{"compound": "cubic titanium rhodium arsenide (TiRhAs)", "space_group": "F-43m", "system": "under uniaxial strain of +2% in the [111] direction, other dimensions fixed", "method": "LAK", "ΔE vs. the undeformed cell [meV per atom]": 4.848, "σ_uniaxial (tensile > 0) [GPa]": 4.745}
{"compound": "monoclinic titanium ruthenium molybdenum carbide (Ti2RuMoC4)", "space_group": "P2/m", "method": "r²SCAN", "mean atomic volume [Å³ per atom]": 10.1}
{"compound": "Sn3Si5", "space_group": "I-42m", "method": "PBEsol", "me* [m0]": 0.26}
{"compound": "rhombohedral C5Si4Ti", "space_group": "R3m", "method": "PBEsol", "remark": "without LO-TO splitting", "highest optical phonon frequency at Γ [cm⁻¹]": 882}
{"compound": "Sc2Ga3AlN6", "space_group": "Cmmm", "method": "r²SCAN", "mean atomic volume [Å³ per atom]": 10.0}
{"compound": "cubic scandium tantalum niobium oxide (Sc6TaNbO2)", "space_group": "Fm-3m", "method": "HSE06", "heat of formation [eV per atom]": -1.06}
{"compound": "orthorhombic tantalum boride (TaB2)", "space_group": "Pmmn", "method": "PET-OMAD-S (machine-learned potential)", "heat of formation [eV per atom]": -0.39, "measured": "TaB2 (hexagonal, P6/mmm): formation enthalpy -209.2 kJ/mol (298 K)"}
{"compound": "cubic intermetallic TiIr2Al", "space_group": "Fm-3m", "method": "r²SCAN", "lowest zone-center optical phonon frequency (negative if imaginary) [cm⁻¹]": 50.34}
{"compound": "CaLaZn", "space_group": "I4mm", "method": "rMS-RPBEl", "DOS near EF (about ±0.2 eV) [states/eV per atom]": 0.939, "average Fermi velocity [10⁵ m/s]": 2.556}
{"compound": "half-Heusler LuNiSb", "space_group": "F-43m", "method": "PBEsol", "lowest zone-center optical phonon frequency (negative if imaginary) [cm⁻¹]": 161.8, "average κL at 300 K [W/m-K]": 12.21, "κl,avg (300 K, no isotope scattering) [W/m-K]": 12.41, "measured": "thermal conductivity 5.9 W/(m K) (polycrystal, 300 K, less the electrons' part, laser flash)"}
{"compound": "monoclinic intermetallic TaCrIr10", "space_group": "C2/m", "method": "r²SCAN", "remark": "without LO-TO splitting", "highest optical phonon frequency at Γ [cm⁻¹]": 238}
{"compound": "weberite-type La3O7Ta", "system": "ε_[100] = +0.5%, uniaxial", "method": "r²SCAN", "calculated smallest valence-to-conduction band gap at the same k-point [eV]": 4.117, "measured": "unstrained La3O7Ta (orthorhombic weberite, Cmcm): band gap 4.6 eV"}
{"compound": "Y2TeSeF2", "space_group": "C2/m", "system": "+1% biaxial strain in the (010) plane", "method": "PBEsol", "lowest zone-center optical phonon frequency (negative if imaginary) [cm⁻¹]": 35.33}
{"compound": "BaInAlGe2", "space_group": "P3m1", "method": "PET-OMAD-S (machine-learned potential)", "elastic constant C44 [GPa]": 16.86, "Poisson's ratio (Hill)": 0.302, "longitudinal sound velocity vl (polycrystalline) [km/s]": 3.746, "polycrystalline transverse sound velocity [km/s]": 1.994, "θD^el [K]": 223.5}
{"compound": "orthorhombic intermetallic CuMg3Zn2", "space_group": "Amm2", "method": "PBEsol", "DOS near EF (about ±0.4 eV) [states/eV per atom]": 0.326, "maximum zone-centre phonon frequency ω_max of the modelled cell [cm⁻¹]": 309.5}
{"compound": "tetragonal iron nickel magnesium nitride (FeNi2MgN)", "space_group": "P4/mmm", "method": "MACE-MPA-0 (machine-learned potential)", "mean atomic volume [Å³ per atom]": 11.3}
{"compound": "rhombohedral lead tin bromide (Pb2SnBr6)", "space_group": "R-3m", "method": "RS-DDH", "calculated band gap Eg [eV]": 3.27}
{"compound": "orthorhombic Bi4S3Te3", "space_group": "Pmn21", "system": "sheared by +1.5% between the [010] and [100] axes", "method": "r²SCAN+D3(BJ)", "lowest zone-center optical phonon frequency (negative if imaginary) [cm⁻¹]": 12.98}
{"compound": "MgPb2Se3", "space_group": "P-3m1", "system": "+2.4% biaxial strain in the (0001) plane", "method": "r²SCAN", "me* [m0]": 0.17}
{"compound": "tetragonal AgCuHgS4Sn", "space_group": "I-4", "system": "biaxially strained by +1.5% in the (100) plane", "method": "r²SCAN+D3(BJ)", "ΔE vs. the undeformed cell [meV per atom]": 1.590, "average of the two in-plane principal stresses (tension taken as positive) [GPa]": 0.748}
{"compound": "tetragonal intermetallic CoPd7", "space_group": "I4/mmm", "method": "HSE06", "calculated band gap Eg [eV]": 0.00}
{"compound": "rhombohedral intermetallic TiTa4", "space_group": "R-3m", "system": "biaxially strained by -3.6% in the (0001) plane", "method": "HSE06", "mean atomic volume [Å³ per atom]": 17.2}
{"compound": "tetragonal intermetallic Ru2PtIn", "space_group": "I4/mmm", "method": "PBEsol", "resistivity–mean free path product in the basal plane [10⁻¹⁶ Ω m²]": 8.514, "ρλ product along [001] [10⁻¹⁶ Ω m²]": 11.46, "Poisson's ratio (Hill)": 0.317, "longitudinal sound velocity vl (polycrystalline) [km/s]": 5.174, "polycrystalline transverse sound velocity [km/s]": 2.678, "θD^el [K]": 360.9}
{"compound": "monoclinic C4Ge3Si", "space_group": "Pm", "method": "HSE06", "mean atomic volume [Å³ per atom]": 15.2}
{"compound": "GeSi4", "space_group": "I-4m2", "system": "at 1.5 GPa", "method": "PET-OMAD-S (machine-learned potential)", "mean atomic volume [Å³ per atom]": 20.1}
{"compound": "ZrTaAu8", "space_group": "Cmmm", "method": "r²SCAN", "ρ [g/cm³]": 17.09, "⟨dNN⟩ [angstrom]": 2.886, "unit cell dimension a [angstrom]": 4.274, "b-axis length [angstrom]": 19.66, "lattice constant c [angstrom]": 4.273, "Zr-site bond length averaged over the 12 nearest neighbours [angstrom]": 2.932}
{"compound": "rhombohedral La2PTe", "space_group": "R-3m", "system": "same cell size and shape as La2AsTe", "method": "r²SCAN", "room-temperature resistivity [μΩ·cm]": 36.6}
{"compound": "rhombohedral potassium samarium selenide (KSmSe2)", "space_group": "R-3m", "system": "pressurized to 1.5 GPa", "method": "PBEsol+SOC", "total magnetic moment per atom [μ_B/atom]": 1.24}
{"compound": "monoclinic intermetallic MgGa2", "space_group": "C2/c", "method": "PBEsol", "Ga-site bond length averaged over the 10 nearest neighbours [angstrom]": 2.902}
{"compound": "MgLiVO4", "space_group": "Cmcm", "system": "at 5 GPa", "method": "PET-OMAD-S+D3(BJ) (machine-learned potential)", "mean atomic volume [Å³ per atom]": 10.0, "measured": "MgLiVO4 (Cmcm) at ambient pressure: volume 10.80 Å³/atom (293 K, diffraction)"}
{"compound": "tetragonal zirconium indium silicide (ZrIn2Si)", "space_group": "I4/mmm", "method": "HSE06", "calculated band gap Eg [eV]": 0.00}
{"compound": "rhombohedral intermetallic BaSrPtGa", "space_group": "R3m", "system": "pressurized to 2 GPa", "method": "HSE06", "DOS near EF (about ±0.2 eV) [states/eV per atom]": 0.791, "average Fermi velocity [10⁵ m/s]": 4.014}